CaMgSi2O6 (C2/c): theory against experiment

Mean speed of sound
- calculated, r2SCAN meta-GGA: 4.37 km/s
- lab: 4.989 km/s (measured elastic constants)

Shear modulus
- calculated, r2SCAN meta-GGA: 44.3 GPa
- lab: 63.7 GPa (diopside)

Poisson's ratio
- calculated, r2SCAN meta-GGA: 0.28
- lab: 0.26 (diopside, polycrystal, quasi-isotropic average)
- lab: 0.25 (diopside, isotropic Voigt-Reuss-Hill average from single-crystal elastic constants)